According to r²SCAN, Nd$_4$Si$_3$S$_{12}$ (space group #161) (600 K) has a lattice thermal conductivity (a) of 0.38 W/(m K), a lattice thermal conductivity (b) of 0.38 W/(m K) and a lattice thermal conductivity (c) of 0.56 W/(m K). At the r2SCAN+rVV10 level, ZnGaAlTe$_4$ (space group #82) shows a vibrational free energy (50 K) of 26 meV/atom, a vibrational free energy (100 K) of 20 meV/atom, a vibrational free energy (200 K) of -5 meV/atom, a vibrational free energy (298 K) of -41 meV/atom, a vibrational free energy (600 K) of -194 meV/atom and a vibrational free energy (1000 K) of -456 meV/atom. According to r2SCAN+rVV10, Ag$_2$MgSnTe$_4$ (space group #82) (300 K) has a lattice thermal conductivity (a) of 1.1 W/(m K), a lattice thermal conductivity (b) of 1.1 W/(m K) and a lattice thermal conductivity (c) of 1.0 W/(m K). At the r2SCAN with spin–orbit coupling level, electrons in MgGe$_2$O$_5$ (space group #2) shows a Seebeck coefficient at 600 K (doping 1e+18 per cm³) of -445 μV/K, a Seebeck coefficient at 600 K (doping 1e+19 per cm³) of -252 μV/K and a Seebeck coefficient at 600 K (doping 1e+20 per cm³) of -93 μV/K. According to r2SCAN+U and HSE06, Ba$_2$CoGe$_2$O$_7$ (space group #113) has a largest longitudinal e of 0.10 C/m², a largest longitudinal d of 1.5 pC/N, a largest shear d of 4.4 pC/N, a size of hydrostatic d of 0.0 pC/N, a largest longitudinal g of 19.2 mV m/N and a largest thickness coupling k2 of 0.1 %. At the HSE06 with spin–orbit coupling level, electrons in K2NiF4-type Ca2GeO4 (space group I4/mmm) shows a Seebeck coefficient at 900 K (doping 1e+18 per cm³) of -531 μV/K, a Seebeck coefficient at 900 K (doping 1e+19 per cm³) of -335 μV/K and a Seebeck coefficient at 900 K (doping 1e+20 per cm³) of -156 μV/K. At the PBEsol with spin–orbit coupling level, NiAs-type RhTe shows a resistivity at 300 K (a) of 24 μΩ cm and a resistivity at 300 K (c) of 23 μΩ cm. At the r²SCAN level, ZrMoSi (space group Pnma) shows a plasma energy of 3.0 eV, a root mean square Fermi speed of 0.36 ×10⁶ m/s, a states of both spins at Fermi level of 0.44 per eV per atom, an electron phonon coupling lambda of 0.36, a transport electron phonon coupling of 0.35 and a phonon energy below which half of the transport coupling lies of 23 meV. According to r2SCAN with spin–orbit coupling, α-NbO$_2$ (remark: The undoped crystal's own electrons and holes change the coefficient by 10 μV/K or more up to 10¹⁹ per cm³ at 600 K and up to 10²⁰ at 900 K, and the second set's often at heavier doping and lower temperature too. Those values, of which some even have their sign reversed, hang on the gap, and on giving electrons and holes the same relaxation time. r2SCAN usually makes a gap too narrow. HSE06 gives these bands a gap of 1.49 eV; The holes are so heavy that they may hop rather than move in bands, which the calculation assumes) has a undoped Seebeck coefficient with scattering by density of states (600 K) of -413 μV/K and a undoped Seebeck coefficient with scattering by density of states (900 K) of -286 μV/K. According to HSE06 with spin–orbit coupling, electrons in MgSn$_2$O$_5$ (space group #63) has a Seebeck coefficient at 600 K (doping 1e+18 per cm³) of -430 μV/K, a Seebeck coefficient at 600 K (doping 1e+19 per cm³) of -238 μV/K and a Seebeck coefficient at 600 K (doping 1e+20 per cm³) of -83 μV/K. At the HSE06 with spin–orbit coupling level, electrons in Cu$_2$GeSe$_3$ (space group #9) shows a highest power factor over relaxation time (300 K) of 5.5 ×10¹⁰ W/(m K² s), a highest power factor over relaxation time (600 K) of 17 ×10¹⁰ W/(m K² s) and a highest power factor over relaxation time (900 K) of 28 ×10¹⁰ W/(m K² s). At the r²SCAN level, Ag2Bi2PdO6 (space group C2/m) (remark: has imaginary modes) shows a most imaginary phonon frequency of -137 cm-1, a highest phonon frequency of 591 cm-1 and a highest longitudinal phonon frequency at gamma of 585 cm-1. At the r²SCAN level, SrAgP (space group P63/mmc) (at 600 K) shows a lattice thermal conductivity of 1.7 W/(m K), an isotopically pure lattice thermal conductivity of 1.7 W/(m K), a lattice thermal conductivity in 100 nm grains of 1.5 W/(m K), a lattice thermal diffusivity of 0.98 mm²/s, an isochoric heat capacity of 1.75 MJ/(m³ K) and a heat capacity weighted anharmonic linewidth percent of frequency of 3.2. According to r²SCAN, DyZn$_2$ (space group #74) (remark: without LO-TO splitting) has a top optical phonon of 204 cm-1. According to r2SCAN+rVV10, Ca$_3$As$_4$ (space group #43) (300 K) has a lattice thermal conductivity within one 100 nm grain (a) of 1.6 W/(m K), a lattice thermal conductivity within one 100 nm grain (b) of 1.3 W/(m K) and a lattice thermal conductivity within one 100 nm grain (c) of 1.4 W/(m K). At the r²SCAN level, ZnCN2 (space group I-42d) shows a highest phonon frequency of 2233 cm-1, a highest longitudinal phonon frequency at gamma of 2233 cm-1, a mean phonon frequency of 566 cm-1, a Debye temperature of the mean phonon frequency of 1085 K, a widest phonon gap of 720 cm-1 and a zero point energy of 105.2 meV/atom. According to r²SCAN, BaB$_2$S$_4$ (space group #9) has a strongest infrared line of 875 cm-1, a strongest infrared line's intensity of 472 km/mol, a total infrared intensity of 2513 km/mol and a highest polar longitudinal frequency of 916 cm-1. At the r2SCAN+U level, FeO (space group #15) shows a mean on site force constant (Fe) of 151 N/m and a mean on site force constant (O) of 143 N/m. According to r2SCAN+rVV10, P$_2$Se (space group #11) (600 K) has a frequency below which heat is carried (50%) of 63 cm-1 and a frequency below which heat is carried (90%) of 196 cm-1. According to r2SCAN+U and HSE06, CaMn$_4$Si$_5$O$_{15}$ (space group #2) has a static permittivity of 8.6. According to r²SCAN, rock-salt ScAs (space group Fm-3m) has a phonon-limited resistivity at 300 K of 18.0 μΩ cm. Experiment gives it a resistivity of 219 μΩ cm (powder, 300 K, four-lead). According to r²SCAN, Sr$_5$Nb$_4$O$_{15}$ (space group #165) (300 K) has a lattice thermal conductivity within one 100 nm grain (a) of 1.9 W/(m K), a lattice thermal conductivity within one 100 nm grain (b) of 1.9 W/(m K) and a lattice thermal conductivity within one 100 nm grain (c) of 1.6 W/(m K). According to r2SCAN and HSE06, pyrochlore Yb$_2$Ge$_2$O$_7$ has a highest polar longitudinal frequency of 714 cm-1. At the HSE06 with spin–orbit coupling level, holes in BeCN$_2$ (space group #122) shows a Seebeck coefficient at 900 K (doping 1e+18 per cm³) of 814 μV/K, a Seebeck coefficient at 900 K (doping 1e+19 per cm³) of 616 μV/K, a Seebeck coefficient at 900 K (doping 1e+20 per cm³) of 418 μV/K and a Seebeck coefficient at 900 K (doping 1e+21 per cm³) of 223 μV/K. According to r2SCAN with spin–orbit coupling, electrons in baddeleyite-type TaON has a highest power factor over relaxation time (300 K) of 5.7 ×10¹⁰ W/(m K² s), a highest power factor over relaxation time (600 K) of 19 ×10¹⁰ W/(m K² s) and a highest power factor over relaxation time (900 K) of 34 ×10¹⁰ W/(m K² s). At the r²SCAN level, RbLiCrO$_4$ (space group #159) shows an electron Frohlich coupling of 13.2, a hole Frohlich coupling of 7.76 and a mean longitudinal polar phonon of 40 meV. According to r2SCAN+U, Ba$_3$NiTa$_2$O$_9$ (space group #164) has a rms displacement along one axis at 298 K (Ba) of 0.075 Å, a rms displacement along one axis at 298 K (Ni) of 0.066 Å, a rms displacement along one axis at 298 K (Ta) of 0.053 Å and a rms displacement along one axis at 298 K (O) of 0.081 Å. According to r²SCAN, YScO3 (space group Pnma) has a compliances at 0 K (S11) of 3.80 1/TPa, a compliances at 0 K (S22) of 5.93 1/TPa, a compliances at 0 K (S33) of 4.35 1/TPa, a compliances at 0 K (S12) of -1.54 1/TPa, a compliances at 0 K (S13) of -0.98 1/TPa and a compliances at 0 K (S23) of -1.61 1/TPa. According to r2SCAN with spin–orbit coupling, Ga$_4$Sb$_3$As (space group #215) (remark: The undoped crystal's own electrons and holes change the coefficient by 10 μV/K or more up to 10¹⁹ per cm³ at 300 K, up to 10¹⁹ at 600 K and up to 10²⁰ at 900 K, and the second set's often at heavier doping and lower temperature too. Those values, of which some even have their sign reversed, hang on the overlap, and on giving electrons and holes the same relaxation time. r2SCAN can close a real gap. HSE06 gives these bands a gap of 0.27 eV) has a undoped conductivity over relaxation time (300 K) of 1.2 ×10¹⁸ per Ω m s, a undoped conductivity over relaxation time (600 K) of 2.4 ×10¹⁸ per Ω m s and a undoped conductivity over relaxation time (900 K) of 4.1 ×10¹⁸ per Ω m s. According to HSE06 with spin–orbit coupling, electrons in Sc$_4$O$_4$Se$_3$ (space group #38) has a Seebeck coefficient at 900 K (doping 1e+18 per cm³) of -626 μV/K, a Seebeck coefficient at 900 K (doping 1e+19 per cm³) of -429 μV/K, a Seebeck coefficient at 900 K (doping 1e+20 per cm³) of -232 μV/K and a Seebeck coefficient at 900 K (doping 1e+21 per cm³) of -62 μV/K. At the r2SCAN+rVV10 level, Sn(PF$_6$)F (space group #1) shows an energy above hull of 0.0 meV/atom, a cohesive energy of 4.21 eV/atom, a density of 4.23 g/cm³ and a formation energy with spin-orbit coupling of -2.736 eV/atom. At the r²SCAN level, NaSm$_3$GeS$_7$ (space group #173) (300 K) shows a lattice thermal conductivity of 2.1 W/(m K), an isotopically pure lattice thermal conductivity of 2.1 W/(m K), a lattice thermal conductivity in 100 nm grains of 1.4 W/(m K), a lattice thermal diffusivity of 1.2 mm²/s, an isochoric heat capacity of 1.75 MJ/(m³ K) and a heat capacity weighted anharmonic linewidth percent of frequency of 1.8.